DFT results

Compound	Space group	Theory	Volume [Å³ per atom]	lab value
CaAuAs	P63mc	PBEsol	21.8	-
CaCu2Si	P63/mmc	PET-OMAD-S (machine-learned potential)	17.4	-
Sr3Nb2O8	R-3m	HSE06	15.8	-
Zr2CoGe2	C2/m	r2SCAN	16.8	-
TlGaO2	Ima2	PBEsol	15.5	-
RhPt	I41/amd	PBEsol	14.3	-
WPd3	Fmmm	PBEsol	14.5	-
LiAlSi2O6	C2/c	r2SCAN	9.7	volume 9.76 Å³/atom (298 K, diffraction)